Computed values

formula & symmetry & experiment & functional & volume [Å³/atom] \\
\hline
BiBO$_3$ & Ama2 & BiBO3 (P21/c): volume = 13.07 Å³/atom (diffraction) & r2SCAN+rVV10 & 14 \\
NaAgLuF5 & Pm & - & r2SCAN & 14 \\
Cr$_2$Te$_3$ & P-31c & volume = 24.27 Å³/atom (diffraction) & r2SCAN & 26 \\
Ti$_2$NiP$_2$ & P2$_1$/m & - & r2SCAN & 14 \\
CsFeO$_2$ & P2$_1$2$_1$2$_1$ & - & r2SCAN+U & 19 \\
Tl$_2$Cu$_2$HfSe$_4$ & C222 & - & r2SCAN+rVV10 & 25 \\
ordered CoAs$_{0.75}$P$_{2.25}$ & R3 & - & r2SCAN & 15 \\
K2PbCl6 & Fm-3m & - & HSEsol & 28 \\
Ti2GeO6 & C2 & - & HSE06 & 22 \\
Mg(OH)F & Pnma & volume = 9.10 Å³/atom (diffraction) & PBE & 9 \\
MgMnVTe3 & P-6m2 & - & r2SCAN+rVV10 & 24 \\
Mg$_2$TaO$_3$F$_3$ & Cm & - & r2SCAN & 12 \\
TiO$_2$ & C2 & TiO2 (P42/mnm): volume = 10.41 Å³/atom (diffraction) & HSE06 & 19 \\
BaMn$_3$S$_4$ & P2/c & - & PBE & 24 \\
CsCl-type IrGa & Pm-3m & volume = 13.55 Å³/atom (diffraction) & PBE & 14 \\
CsLuO2 & P63/mmc & - & r2SCAN+rVV10 & 17 \\
AgRuF$_6$ & R-3 & - & r2SCAN+rVV10 & 14 \\
Ag$_2$Fe$_4$S$_7$ & C2 & - & r2SCAN & 21 \\
CaNiN & P4$_2$/mmc & volume = 14.98 Å³/atom (diffraction) & PBEsol & 14 \\
TlBI$_4$ & I-4 & - & r2SCAN & 39 \\
Si$_2$O$_3$Cl$_2$ & R-3 & volume = 20.34 Å³/atom (291 K, diffraction) & r2SCAN+D4 & 20 \\
Ba$_4$Bi$_2$S & I-42d & - & PBE & 41 \\
MgFe$_2$O$_4$ & Cmcm & MgFe2O4 (P4122): volume = 9.98 Å³/atom (diffraction) & r2SCAN+rVV10 & 10 \\
LiNiVO4 & P4122 & - & r2SCAN+U & 10 \\
Mn2As & Pm & Mn2As (P4/nmm): volume = 14.86 Å³/atom (diffraction) & r2SCAN & 15 \\
LiScTl & P6$_3$/mmc & - & r2SCAN & 21 \\
LaCuSb2 & P4/nmm & - & r2SCAN & 25 \\
Ta$_3$Mo$_2$C$_2$N$_3$ & Amm2 & - & r2SCAN+rVV10 & 11 \\
Rb$_2$Eu$_2$OTe$_2$ & I4/mmm & - & r2SCAN+rVV10 & 32 \\
Si$_3$H$_2$(NH$_2$)NCl$_6$ & P1 & - & r2SCAN+D4 & 21 \\
H$_3$SI & R3m & - & r2SCAN+D4 & 18 \\
Ca$_2$MnVO$_6$ & P2$_1$/c & - & r2SCAN & 10 \\